When SiTe (Pnma) is calculated with HSE06, the calculated band gap is 0.33 eV. Experiment gives SiTe (amorphous) an optical gap of 1.24 eV (mobility edge to mobility edge transition, pump-probe reflectivity).
When orthorhombic Rb2PdP2 (Cmcm) is calculated with HSE06, the calculated band gap is 1.82 eV.
When alpha-Sb2Te3 is calculated with HSE06 (remark: without spin-orbit coupling), the calculated band gap is 0.48 eV. When it is measured, the band gap is 0.3 eV (tetradymite, 298 K).
When monoclinic Li(C2H3N)(BF4) (P2_1/c) is calculated with DD-r²SCANH, the calculated band gap is 12.21 eV.
When hexagonal Gd3ZnAlS7 (P6_3) is calculated with r²SCAN, the calculated band gap is 2.54 eV.
We ran r²SCAN on hexagonal Y3Mg2Cu3 (P6_3/mcm) and found that its calculated band gap is 0.00 eV.
We ran HSE06+D3 on ilmenite-type MgGeO3 and found that its calculated band gap is 6.25 eV. In experiments on MgGeO3 (Pbca), the optical gap is 5.68 eV (polycrystal, 295 K, diffuse reflectance).
We ran r²SCAN+rVV10 on monoclinic AuPO4 (C2/c) and found that its calculated band gap is 2.26 eV.
When LaAsP (P21/c) is calculated with HSE06, the calculated band gap is 0.30 eV.
When hexagonal Mg(SH)Cl (P6_3mc) is calculated with an optimally tuned hybrid, the calculated band gap is 6.52 eV.
When CuAu-ordered Ga0.5Al0.5As (P-4m2) is calculated with G0W0 with spin-orbit coupling, the calculated band gap is 1.99 eV.
When trigonal Y2Hf3N4 (P-3m1) is calculated with r²SCAN, the calculated band gap is 0.00 eV.